DFT results

tetragonal Fe2InSi (space group No. 123), keeping the Fe2AlSi lattice
functional: PBEsol
average DOS within approximately ±0.2 eV of the Fermi level: 0.825 states/eV per atom
average Fermi velocity: 2.451 10⁵ m/s
spin polarization around the Fermi energy: -37.71 %
G_Hill: 156.7 GPa
E_Hill: 411.0 GPa
C11: 505.0 GPa

monoclinic PtIrGeSi (space group No. 6), +1.5% (010) biaxial strain, out-of-plane dimension fixed
functional: r²SCAN
calculated band-gap energy: 0.00 eV

Ni7Sn3 (space group C2/m)
functional: PBEsol
average DOS within approximately ±0.2 eV of the Fermi level: 0.556 states/eV per atom

orthorhombic WO2 (space group No. 61)
functional: TASK
R at 589 nm: 28.81 %
refractive index at 589 nm: 2.901
extinction coefficient κ (λ = 589 nm): 1.040
refractive index at 193 nm: 1.602
extinction coefficient κ (λ = 193 nm): 1.163

cubic Fe5Al3 (space group No. 229)
functional: PBEsol+SOC
average DOS within approximately ±0.2 eV of the Fermi level: 0.966 states/eV per atom
maximum atom-resolved spin moment: 2.129 μ_B
maximum on-site orbital magnetic moment (absolute value): 0.045 μ_B

monoclinic TaW2S6 (space group No. 8), +1.6% axial strain along [010] at fixed cross-section
functional: r2SCAN+D3(BJ)
calculated band-gap energy: 0.00 eV

monoclinic Au3Bi3Te5Se (space group No. 8)
functional: PBEsol
formation energy per atom: -0.07 eV/atom

trigonal ordered GaSb2P2.5As0.5 (space group No. 156), keeping the Ga2Al4P5As lattice
functional: MGGAC
average DOS within approximately ±0.4 eV of the Fermi level: 0.376 states/eV per atom

hexagonal Cu5Si (space group No. 189)
functional: HSE06
remark: doubtful: it includes the strain energy of another functional's geometry
formation energy per atom: -0.04 eV/atom

cubic HfIrCuIn (space group No. 216)
functional: PET-OMat-S (machine-learned potential)
cell volume per atom: 17.0 Å3/atom

orthorhombic Pd3Cu3Sn2 (space group No. 47)
functional: rev-vdW-DF2
remark: doubtful: it includes the strain energy of another functional's geometry
formation energy per atom: -0.28 eV/atom

CrB-type MoB
functional: PBEsol+DMFT
maximum PM-phase persistent d-shell moment: 0.088 μ_B
highest instantaneous on-site magnetic moment of the d electrons: 1.718 μ_B
quasiparticle mass enhancement: 1.085

tetragonal Cs2UO4 (space group No. 139)
functional: SevenNet-0 (machine-learned potential)
cell volume per atom: 21.4 Å3/atom

RbBaAs (space group P-62m), on the lattice of KBaAs
functional: PBEsol
G_Hill: 11.36 GPa
E_Hill: 30.49 GPa
C11: 46.87 GPa
C12: 29.38 GPa
C13: 20.91 GPa

trigonal NaFeAlH6 (space group No. 149)
functional: B3LYP
calculated lowest direct band-gap energy E_dir: 3.519 eV

m-ZrO2, -4.5% strain applied along the [001] axis
functional: PBEsol
energy difference ΔE with respect to the unstrained lattice: 12.16 meV atom⁻¹
σ_uniaxial (tensile > 0): -6.956 GPa

tetragonal LaCoAuGa2 (space group No. 129)
functional: r²SCAN
average DOS within approximately ±0.2 eV of the Fermi level: 0.810 states/eV per atom

tetragonal MnRu2In3 (space group No. 123), keeping the MnCo2In3 lattice
functional: LDA
total magnetic moment per atom: 0.40 μB/atom

rhombohedral ordered Sn0.5Ge1.5O3 (space group No. 146)
functional: r2SCAN+rVV10
calculated band-gap energy: 3.21 eV

orthorhombic Bi2S3, -2% strain applied along the [001] axis
functional: rev-vdW-DF2
cell volume per atom: 24.7 Å3/atom
observed: unstrained Bi2S3 (Pnma): volume 25.36 Å³/atom (diffraction)

trigonal BaIrSiO6 (space group No. 149)
functional: HSE06
remark: doubtful
calculated band-gap energy: 0.95 eV

tetragonal Gd4BiSbN4 (space group No. 123)
functional: BEEF-vdW
remark: doubtful: it includes the strain energy of another functional's geometry
formation energy per atom: -0.78 eV/atom

tetragonal LiO2F (space group No. 138)
functional: HSE06+D3(BJ)
calculated band-gap energy: 3.71 eV

monoclinic BiVSe4 (space group No. 12)
functional: rev-vdW-DF2
average DOS within approximately ±0.2 eV of the Fermi level: 0.618 states/eV per atom
spin polarization around the Fermi energy: 43.09 %
maximum atom-resolved spin moment: 0.722 μ_B

Y2CoCrO6 (space group R-3)
functional: HSE06
calculated band-gap energy: 3.37 eV

tetragonal Ni2NbGe2 (space group No. 139)
functional: rev-vdW-DF2
remark: doubtful: it includes the strain energy of another functional's geometry
formation energy per atom: -0.26 eV/atom

rhombohedral InTlF6 (space group No. 148)
functional: SOGGA11
remark: doubtful: it relaxed to a cell whose proportions differ from the given one's by over 8%
cell volume per atom: 18.7 Å3/atom

monoclinic CuCl2 (space group No. 14)
functional: LDA
maximum atom-resolved spin moment: 0.465 μ_B
observed: CuCl2 (monoclinic layered, C2/m): ordered moment 0.5 μB (for Cu, 2 K, neutron powder diffraction)

orthorhombic W2Ru2Cu3Ni (space group No. 65)
functional: MACE-MPA-0 (machine-learned potential)
cell volume per atom: 13.3 Å3/atom

orthorhombic ScMn2B6 (space group No. 71), keeping the YMn2B6 lattice
functional: LAK
total magnetic moment per atom: 0.47 μB/atom

trigonal ordered Ga0.5Al1.5BN3 (space group No. 156), at 2.5 GPa
functional: r²SCAN
lattice parameter along the a axis: 2.947 Å
c: 14.40 Å
density ρ: 3.930 g/cm3
mean nearest-neighbour distance: 1.720 Å
distance from nitrogen to the closest atom in its first coordination shell: 1.510 Å
maximum first-shell N–neighbour separation r_max: 1.938 Å

cubic Ca3GeO5 (space group No. 215), -1.5% isotropic strain within the (001) plane
functional: r²SCAN
cell volume per atom: 14.3 Å3/atom